{"formula": "Cs4Se7Si4Te3", "sg": "Cc", "xc": "r2SCAN+rVV10", "lattice thermal conductivity along a at 300 K by the Boltzmann equation in r2SCAN [W/(m K)]": 0.26, "lattice thermal conductivity along b at 300 K by the Boltzmann equation in r2SCAN [W/(m K)]": 0.21, "lattice thermal conductivity along c at 300 K by the Boltzmann equation in r2SCAN [W/(m K)]": 0.25, "free path beyond which half of the heat is carried at 300 K by the Boltzmann equation in r2SCAN [nm]": 12.8, "mean lattice thermal conductivity with one isotope of each element at 300 K by the Boltzmann equation in r2SCAN [W/(m K)]": 0.23, "share of the heat-carrying phonons' scattering that is by four-phonon collisions at 300 K by the Boltzmann equation in r2SCAN [%]": 16.9}
{"formula": "Cu2Se3SiTeZn", "sg": "Cm", "xc": "r²SCAN", "lattice thermal conductivity along a at 300 K by the Boltzmann equation in r2SCAN [W/(m K)]": 5.48, "lattice thermal conductivity along b at 300 K by the Boltzmann equation in r2SCAN [W/(m K)]": 5.13, "lattice thermal conductivity along c at 300 K by the Boltzmann equation in r2SCAN [W/(m K)]": 5.16, "free path beyond which half of the heat is carried at 300 K by the Boltzmann equation in r2SCAN [nm]": 133.5, "mean lattice thermal conductivity with one isotope of each element at 300 K by the Boltzmann equation in r2SCAN [W/(m K)]": 5.31, "share of the heat-carrying phonons' scattering that is by four-phonon collisions at 300 K by the Boltzmann equation in r2SCAN [%]": 12.1}
{"formula": "chalcopyrite N2SnZn", "xc": "r2SCAN+rVV10", "lattice thermal conductivity along a at 300 K by the Boltzmann equation in r2SCAN [W/(m K)]": 49.24, "lattice thermal conductivity along b at 300 K by the Boltzmann equation in r2SCAN [W/(m K)]": 49.24, "lattice thermal conductivity along c at 300 K by the Boltzmann equation in r2SCAN [W/(m K)]": 54.85, "free path beyond which half of the heat is carried at 300 K by the Boltzmann equation in r2SCAN [nm]": 190.5, "mean lattice thermal conductivity with one isotope of each element at 300 K by the Boltzmann equation in r2SCAN [W/(m K)]": 59.57, "share of the heat-carrying phonons' scattering that is by four-phonon collisions at 300 K by the Boltzmann equation in r2SCAN [%]": 5.3}
{"formula": "2H-MoTe2", "sg": "P6_3/mmc", "xc": "r2SCAN+rVV10", "lattice thermal conductivity along a at 300 K by the Boltzmann equation in r2SCAN [W/(m K)]": 26.13, "lattice thermal conductivity along b at 300 K by the Boltzmann equation in r2SCAN [W/(m K)]": 26.13, "lattice thermal conductivity along c at 300 K by the Boltzmann equation in r2SCAN [W/(m K)]": 2.41, "free path beyond which half of the heat is carried at 300 K by the Boltzmann equation in r2SCAN [nm]": 100.3, "mean lattice thermal conductivity with one isotope of each element at 300 K by the Boltzmann equation in r2SCAN [W/(m K)]": 19.49, "share of the heat-carrying phonons' scattering that is by four-phonon collisions at 300 K by the Boltzmann equation in r2SCAN [%]": 3.1, "measured": "thermal conductivity = 19 W/(m K) (single crystal, in the basal plane, 300 K, beam-offset TDTR), thermal conductivity = 2.5 W/(m K) (single crystal, along c, 300 K, TDTR)"}
{"formula": "CaSnO3", "sg": "Pnma", "xc": "r²SCAN", "lattice thermal conductivity along a at 300 K by the Boltzmann equation in r2SCAN [W/(m K)]": 6.59, "lattice thermal conductivity along b at 300 K by the Boltzmann equation in r2SCAN [W/(m K)]": 7.02, "lattice thermal conductivity along c at 300 K by the Boltzmann equation in r2SCAN [W/(m K)]": 6.90, "free path beyond which half of the heat is carried at 300 K by the Boltzmann equation in r2SCAN [nm]": 33.4, "mean lattice thermal conductivity with one isotope of each element at 300 K by the Boltzmann equation in r2SCAN [W/(m K)]": 6.90, "share of the heat-carrying phonons' scattering that is by four-phonon collisions at 300 K by the Boltzmann equation in r2SCAN [%]": 13.1, "measured": "thermal conductivity = 0.0327 W/(cm K) (ceramic, 318.7 K, sample density 5.08 g/cm3, water absorption 0.57%, longitudinal heat flow), thermal conductivity = 0.03 W/(cm K), or 3 W/(m K) (337.4 K, specimen density 5.08 g/cm3, 0.57% water absorption, second run)"}
{"formula": "zinc-blende AlP", "xc": "r²SCAN", "lattice thermal conductivity along a at 300 K by the Boltzmann equation in r2SCAN [W/(m K)]": 106.48, "lattice thermal conductivity along b at 300 K by the Boltzmann equation in r2SCAN [W/(m K)]": 106.48, "lattice thermal conductivity along c at 300 K by the Boltzmann equation in r2SCAN [W/(m K)]": 106.48, "free path beyond which half of the heat is carried at 300 K by the Boltzmann equation in r2SCAN [nm]": 192.3, "mean lattice thermal conductivity with one isotope of each element at 300 K by the Boltzmann equation in r2SCAN [W/(m K)]": 106.48, "share of the heat-carrying phonons' scattering that is by four-phonon collisions at 300 K by the Boltzmann equation in r2SCAN [%]": 9.0, "measured": "thermal conductivity = 0.9 W/(cm K), or 90 W/(m K) (zincblende)"}
{"formula": "O8Sr3Ta2", "sg": "C2/c", "xc": "r²SCAN", "lattice thermal conductivity along a at 300 K by the Boltzmann equation in r2SCAN [W/(m K)]": 3.96, "lattice thermal conductivity along b at 300 K by the Boltzmann equation in r2SCAN [W/(m K)]": 3.58, "lattice thermal conductivity along c at 300 K by the Boltzmann equation in r2SCAN [W/(m K)]": 4.45, "free path beyond which half of the heat is carried at 300 K by the Boltzmann equation in r2SCAN [nm]": 55.4, "mean lattice thermal conductivity with one isotope of each element at 300 K by the Boltzmann equation in r2SCAN [W/(m K)]": 3.99, "share of the heat-carrying phonons' scattering that is by four-phonon collisions at 300 K by the Boltzmann equation in r2SCAN [%]": 4.2}
{"formula": "BeGeN2", "sg": "Pmc2_1", "xc": "r²SCAN", "lattice thermal conductivity along a at 300 K by the Boltzmann equation in r2SCAN [W/(m K)]": 127.39, "lattice thermal conductivity along b at 300 K by the Boltzmann equation in r2SCAN [W/(m K)]": 64.32, "lattice thermal conductivity along c at 300 K by the Boltzmann equation in r2SCAN [W/(m K)]": 68.83, "free path beyond which half of the heat is carried at 300 K by the Boltzmann equation in r2SCAN [nm]": 194.8, "mean lattice thermal conductivity with one isotope of each element at 300 K by the Boltzmann equation in r2SCAN [W/(m K)]": 109.13, "share of the heat-carrying phonons' scattering that is by four-phonon collisions at 300 K by the Boltzmann equation in r2SCAN [%]": 1.0}
{"formula": "CaSc2Se4", "sg": "P2/m", "xc": "r2SCAN+rVV10", "lattice thermal conductivity along a at 300 K by the Boltzmann equation in r2SCAN [W/(m K)]": 6.30, "lattice thermal conductivity along b at 300 K by the Boltzmann equation in r2SCAN [W/(m K)]": 7.75, "lattice thermal conductivity along c at 300 K by the Boltzmann equation in r2SCAN [W/(m K)]": 4.15, "free path beyond which half of the heat is carried at 300 K by the Boltzmann equation in r2SCAN [nm]": 21.6, "mean lattice thermal conductivity with one isotope of each element at 300 K by the Boltzmann equation in r2SCAN [W/(m K)]": 6.07, "share of the heat-carrying phonons' scattering that is by four-phonon collisions at 300 K by the Boltzmann equation in r2SCAN [%]": 5.4}
{"formula": "Al7N8Sc", "sg": "Cm", "xc": "r²SCAN", "lattice thermal conductivity along a at 300 K by the Boltzmann equation in r2SCAN [W/(m K)]": 98.10, "lattice thermal conductivity along b at 300 K by the Boltzmann equation in r2SCAN [W/(m K)]": 105.44, "lattice thermal conductivity along c at 300 K by the Boltzmann equation in r2SCAN [W/(m K)]": 101.08, "free path beyond which half of the heat is carried at 300 K by the Boltzmann equation in r2SCAN [nm]": 267.2, "mean lattice thermal conductivity with one isotope of each element at 300 K by the Boltzmann equation in r2SCAN [W/(m K)]": 102.62, "share of the heat-carrying phonons' scattering that is by four-phonon collisions at 300 K by the Boltzmann equation in r2SCAN [%]": 2.0}
{"formula": "La3Cu3Sb4", "sg": "I-43d", "xc": "r²SCAN", "lattice thermal conductivity along a at 300 K by the Boltzmann equation in r2SCAN [W/(m K)]": 2.65, "lattice thermal conductivity along b at 300 K by the Boltzmann equation in r2SCAN [W/(m K)]": 2.65, "lattice thermal conductivity along c at 300 K by the Boltzmann equation in r2SCAN [W/(m K)]": 2.65, "free path beyond which half of the heat is carried at 300 K by the Boltzmann equation in r2SCAN [nm]": 25.6, "mean lattice thermal conductivity with one isotope of each element at 300 K by the Boltzmann equation in r2SCAN [W/(m K)]": 2.68, "share of the heat-carrying phonons' scattering that is by four-phonon collisions at 300 K by the Boltzmann equation in r2SCAN [%]": 7.2, "measured": "thermal conductivity = 2.5 W/(m K) (300 K, less the electrons' part)"}
{"formula": "GaN4O2PSi2", "sg": "P2_1", "xc": "r²SCAN", "lattice thermal conductivity along a at 300 K by the Boltzmann equation in r2SCAN [W/(m K)]": 39.03, "lattice thermal conductivity along b at 300 K by the Boltzmann equation in r2SCAN [W/(m K)]": 43.70, "lattice thermal conductivity along c at 300 K by the Boltzmann equation in r2SCAN [W/(m K)]": 24.57, "free path beyond which half of the heat is carried at 300 K by the Boltzmann equation in r2SCAN [nm]": 233.1, "mean lattice thermal conductivity with one isotope of each element at 300 K by the Boltzmann equation in r2SCAN [W/(m K)]": 36.17, "share of the heat-carrying phonons' scattering that is by four-phonon collisions at 300 K by the Boltzmann equation in r2SCAN [%]": 4.6}